Simulation summary

zinc orthostannate (Zn2SnO4) (#91)
functional: TASK
computed band gap: 2.91 eV

Zn2NCl (#33)
functional: an optimally tuned hybrid with spin-orbit coupling
computed band gap: 4.13 eV
expt.: band gap 3.21 eV

keatite silica
functional: hybrid DFT (HSE06)
computed band gap: 7.60 eV
expt.: SiO2 (phase not stated): band gap 9.0 eV (300 K)

Ti6CSe2 (#12)
functional: DFT (r2SCAN)
computed band gap: 0.00 eV